Computed values

Compound	Space group	Method	Result	experiment
Ba6Sb2I3Br	C2/m	r²SCAN+rVV10	calculated electronic band gap Eg with SOC included 0.00 eV	-
Hg2Ni2SF6	Fd-3m, #227	r²SCAN+U	second-order elastic constant C11 144 GPa; second-order elastic constant C12 84.4 GPa; second-order elastic constant C44 29.2 GPa	-
NiPt2Si2	P-1, #2	DFT-r2SCAN	second-order elastic constant C11 258 GPa; second-order elastic constant C12 183 GPa; second-order elastic constant C13 145 GPa; second-order elastic constant C22 373 GPa; second-order elastic constant C23 163 GPa; second-order elastic constant C33 241 GPa	-
C12H12ClFN2O3	P-1	r²SCAN+rVV10	average C Bader charge 0.38 e; average H Bader charge 0.11 e; average O Bader charge -1.18 e; average N Bader charge -0.70 e; average Cl Bader charge -0.30 e; average F Bader charge -0.69 e	-
FrCr3S5	C2/m, #12	DFT-r2SCAN	formation enthalpy -1.15 eV per atom	-
Bi2Te3	Pnma, #62	r²SCAN+rVV10	cell volume per atom 35.1 Å³ per atom	Bi2Te3 (R-3m): volume = 33.95 Å³/atom (diffraction)
Sc2HfRu2	Cmmm, #65	DFT-r2SCAN	formation enthalpy -0.58 eV per atom	-
Cd3Tl2Sb3	C2/m	r²SCAN+rVV10	me* 0.10 m₀	-
Sc6MnSn2	P-62m	DFT-r2SCAN	calculated band-gap energy 0.00 eV	-
TlAg2PbF8	P2/m, #10	DFT-r2SCAN	calculated electronic band gap Eg with SOC included 0.00 eV	-
C10H18O7	P21, #4	r²SCAN+rVV10	cell volume per atom 8.1 Å³ per atom	-
Ta3Nb6W	P21/m, #11	DFT-r2SCAN	tantalum 5d density of states at the Fermi energy per eV per tantalum atom 1.04; niobium 4d density of states at the Fermi energy per eV per niobium atom 1.03; tungsten 5d density of states at the Fermi energy per eV per tungsten atom 0.70	-
La2FeCuC	P4/mmm	DFT-r2SCAN	mean La Bader volume 23.2 Å³; mean Fe Bader volume 18.4 Å³; mean Cu Bader volume 26.5 Å³; mean C Bader volume 14.2 Å³	-
Ag7V18O48	P1, #1	r²SCAN+U	cell volume per atom 12.6 Å³ per atom	-
Zr2Pd4Au3	C2/m, #12	DFT-r2SCAN	K0 172 GPa	-
La2InAl5	Amm2, #38	DFT-r2SCAN	per-atom electron population of the occupied In(5p) states 2.0; occupied In 5p band center relative to the Fermi level -2.89 eV; per-atom electron population of the occupied Al(3p) states 2.0; occupied Al 3p band center relative to the Fermi level -2.84 eV	-
Ti3Te	P21/m, #11	DFT-r2SCAN	g(EF) 0.63 per eV per atom	-
Cs2PuV3F12	C2/m	r²SCAN+U	dNN(V–F) 1.98 Å; dNN(Pu–F) 2.29 Å; dNN(Cs–F) 2.93 Å	-
AgInTeSe	I212121, #24	r²SCAN+rVV10	mean Ag Bader volume 24.6 Å³; mean In Bader volume 22.9 Å³; mean Te Bader volume 40.8 Å³; mean Se Bader volume 33.3 Å³	-
K2YbHgF6	C2, #5	DFT-r2SCAN	magnetization M 0.00 μ_B/atom	-
La2AlSe	Cmcm	r²SCAN+rVV10	unscreened Drude plasma energy 2.52 eV; minimum Drude plasma frequency over polarization directions 1.82 eV; lowest plasmon frequency 11.51 eV; opaque-surface solar absorptance α_sol 52 %; visible light transmittance of a 10 nm film 42 %; bandwidth of hyperbolic dispersion 0.00 eV	-
Sr3Au4As2	C2/m	r²SCAN+rVV10	Im ε_inter at ħω = 3 eV 10; Im ε_inter at ħω = 5 eV 6.8	-
CoMn2Te4	C2/m, #12	DFT-HSE06	calculated band-gap energy 0.00 eV	-
Y2Sc3Se6	C2/m, #12	DFT-r2SCAN	K0 69 GPa	-